First-principles data

LaCd4 (space group I4/mmm), +3.6% shear strain between [100] and [001] / r2SCAN / average DOS within approximately ±0.2 eV of the Fermi level: 0.702 states/eV per atom / strain energy: 2.520 meV atom⁻¹ / shear stress: 0.887 GPa
TiSeTe (space group P-3m1), +2% biaxial (0001) strain at constant perpendicular cell length / PBE+D3(BJ) (remark: doubtful) / average DOS within approximately ±0.2 eV of the Fermi level: 0.427 states/eV per atom
CuCa<sub>2</sub>SbO<sub>4</sub> (space group P4/mmm), under an applied pressure of 20 GPa / PBE / average DOS within approximately ±0.2 eV of the Fermi level: 0.173 states/eV per atom
NiCoRuGe<sub>6</sub> (space group Imm2) / PBE / average DOS within approximately ±0.2 eV of the Fermi level: 0.437 states/eV per atom
TcO<sub>2</sub> (space group P4<sub>2</sub>/mnm) / PBE / average DOS within approximately ±0.2 eV of the Fermi level: 0.612 states/eV per atom
Hf2TaS5Se (space group P3m1), +1% uniaxial strain along [1-100] / PBE / average DOS within approximately ±0.2 eV of the Fermi level: 0.275 states/eV per atom
Sn<sub>2</sub>NiAu (space group P-6m2), biaxially strained by -1.2% in the (0001) plane / LDA / average DOS within approximately ±0.2 eV of the Fermi level: 0.408 states/eV per atom
CuO (space group P4<sub>2</sub>/mmc) / revPBE / average DOS within approximately ±0.2 eV of the Fermi level: 0.570 states/eV per atom / ⟨v<sub>F</sub>⟩: 2.891 10⁵ m/s
C1b MnNiSb, under an applied pressure of 5 GPa / PBE / average DOS within approximately ±0.2 eV of the Fermi level: 0.244 states/eV per atom / ⟨v<sub>F</sub>⟩: 8.100 10⁵ m/s / spin polarisation in the vicinity of the Fermi level: 85.12 % / maximum atom-resolved spin moment: 3.499 μ_B; vs measured: MnNiSb (F-43m) at ambient pressure: ordered moment = 3.85 μB (for Mn, XMCD sum rules)
V<sub>2</sub>ZrNbSi<sub>4</sub> (space group Pmm2), under an applied pressure of 12 GPa / r2SCAN / average DOS within approximately ±0.2 eV of the Fermi level: 0.596 states/eV per atom
Fe2Pt2PdNi (space group Cm), +3.6% uniaxial strain along [100] / PBE / average DOS within approximately ±0.2 eV of the Fermi level: 0.846 states/eV per atom / spin polarisation in the vicinity of the Fermi level: -51.85 % / maximum atom-resolved spin moment: 2.994 μ_B
Mo2Pt3Pd (space group Pmm2), -1% biaxial strain in the (001) plane / vdW-DF2 / average DOS within approximately ±0.2 eV of the Fermi level: 0.742 states/eV per atom / strain energy: 3.689 meV atom⁻¹ / mean in-plane stress (negative in compression): -3.927 GPa
Co<sub>4</sub>VTa (space group F-43m), -3.6% strain applied along the [001] axis / PBEsol / average DOS within approximately ±0.2 eV of the Fermi level: 1.724 states/eV per atom / spin polarisation in the vicinity of the Fermi level: -2.13 % / maximum atom-resolved spin moment: 0.096 μ_B / stress along the uniaxial loading direction (positive for tension): -10.81 GPa
Heusler SnRh<sub>2</sub>Ni / rSCAN / average DOS within approximately ±0.2 eV of the Fermi level: 1.173 states/eV per atom / ⟨v<sub>F</sub>⟩: 1.843 10⁵ m/s / spin polarisation in the vicinity of the Fermi level: -83.59 % / maximum atom-resolved spin moment: 0.897 μ_B
Co6Al2C (space group P4/mmm) / PBE / average DOS within approximately ±0.2 eV of the Fermi level: 0.962 states/eV per atom / spin polarisation in the vicinity of the Fermi level: -71.39 % / maximum atom-resolved spin moment: 1.138 μ_B
Nb<sub>3</sub>Zr<sub>3</sub>C<sub>4</sub> (space group P3m1) / r2SCAN / average DOS within approximately ±0.2 eV of the Fermi level: 0.611 states/eV per atom
Co<sub>5</sub>Ge<sub>2</sub>Si<sub>3</sub> (space group P4/mmm) / LDA / average DOS within approximately ±0.2 eV of the Fermi level: 0.831 states/eV per atom / spin polarisation in the vicinity of the Fermi level: -19.35 % / maximum atom-resolved spin moment: 0.463 μ_B
L11 CoPt / PBE / average DOS within approximately ±0.2 eV of the Fermi level: 1.082 states/eV per atom / ⟨v<sub>F</sub>⟩: 3.833 10⁵ m/s / spin polarisation in the vicinity of the Fermi level: -66.33 % / maximum atom-resolved spin moment: 1.895 μ_B; vs measured: CoPt (CuAuI type, P4/mmm): ordered moment = 1.6 μB (for Co, atomically ordered)
NiCoFe<sub>2</sub> (space group P4/mmm), +1% biaxial (001) strain at constant perpendicular cell length / r2SCAN / average DOS within approximately ±0.2 eV of the Fermi level: 0.847 states/eV per atom / ⟨v<sub>F</sub>⟩: 3.463 10⁵ m/s / spin polarisation in the vicinity of the Fermi level: -69.47 % / maximum atom-resolved spin moment: 3.284 μ_B
NbAgLi<sub>2</sub>O<sub>4</sub> (space group P-6m2) / AM05 / average DOS within approximately ±0.2 eV of the Fermi level: 0.186 states/eV per atom
Rh<sub>2</sub>Ca (space group Fd-3m) / LAK / average DOS within approximately ±0.2 eV of the Fermi level: 0.986 states/eV per atom
CrTa (space group Cmmm) / PBE / average DOS within approximately ±0.2 eV of the Fermi level: 0.875 states/eV per atom / ⟨v<sub>F</sub>⟩: 5.065 10⁵ m/s / isotropic shear modulus μ (Hill approximation): 74.47 GPa / Hill Young's modulus E<sub>H</sub>: 199.7 GPa / Hill-averaged Poisson ratio: 0.341 / longitudinal sound velocity v<sub>l</sub> (polycrystalline): 4.907 km/s
SbTaP2Cl2 (space group P-6m2, No. 187), on the lattice of SbTaAs2Cl2 / r2SCAN / average DOS within approximately ±0.2 eV of the Fermi level: 0.465 states/eV per atom
InGa2SbN4 (space group P-42m) / PBE / average DOS within approximately ±0.2 eV of the Fermi level: 0.175 states/eV per atom